Simulation summary

DFT (r2SCAN) gives FePd8Au2 in C2/m, no. 12 a mean atomic volume of 15.2 Å³/atom.
DFT (r2SCAN) gives LuAlB4 in Cmmm, no. 65 a mean atomic volume of 9.8 Å³/atom. As measured, LuAlB4 (Cmmm) has a volume of 9.88 Å³/atom (298 K, diffraction).
DFT (r2SCAN) gives Ag3ZnGa2 in Pmmn, no. 59 a mean atomic volume of 16.5 Å³/atom.
DFT (r2SCAN) predicts that WMo2 in Fmmm has a mean atomic volume of 15.7 Å³/atom.
DFT (r2SCAN) predicts that CaRhPtSi2 in I-4m2, no. 119 has a mean atomic volume of 16.8 Å³/atom.
DFT (r2SCAN) predicts that Li2HgPb in P4/mmm, no. 123 has a mean atomic volume of 20.0 Å³/atom.
DFT (r2SCAN) gives Zn7Al2 in P-31m, no. 162 a mean atomic volume of 14.8 Å³/atom.
r2SCAN+rVV10 gives Ba8Pd3Au in R-3m a mean atomic volume of 44.9 Å³/atom.
r2SCAN+rVV10 gives C9H12N2O6 in P1, no. 1 a mean atomic volume of 8.2 Å³/atom.
r2SCAN+rVV10 predicts that C16H16N2O in P-1 has a mean atomic volume of 8.6 Å³/atom.
r2SCAN+rVV10 gives Cs6Au3HBr2 in C2/m a mean atomic volume of 43.8 Å³/atom.
DFT (r2SCAN) predicts that ZrFe2SiP in I4mm has a mean atomic volume of 13.2 Å³/atom.
DFT (r2SCAN) predicts that Nb4SiB in P4/mcc, no. 124 has a mean atomic volume of 15.0 Å³/atom.
DFT (r2SCAN) gives Li8As2Se in Immm, no. 71 a mean atomic volume of 15.4 Å³/atom.
DFT (r2SCAN) gives Au5AlSn in C2/c, no. 15 a mean atomic volume of 19.7 Å³/atom.
DFT (r2SCAN) predicts that Sr2Ag2Sn3 in C2/m, no. 12 has a mean atomic volume of 27.4 Å³/atom.